First-principles data

PBE+SOC predicts that InAlP2 (P3m1) has an average electron effective mass of 0.37 m_0.

PET-OMat-S (machine-learned potential) gives Ti2CS MAX phase a volume per atom of 13 Å3/atom. As measured, it has a volume of 12.49 Å³/atom (diffraction).

SCAN predicts that rock-salt scandium monoselenide (Fm-3m) has an electronic DOS in a window of about ±0.2 eV centered on the Fermi energy of 0.565 states/eV per atom and an average vF of 7.005 10⁵ m/s.

PET-MAD-S 1.6+D3(BJ) (machine-learned potential) gives Li2Zn2AsP (P-4m2) (superlattice, 1/1 stacking) an E_form of -0.7 eV per atom.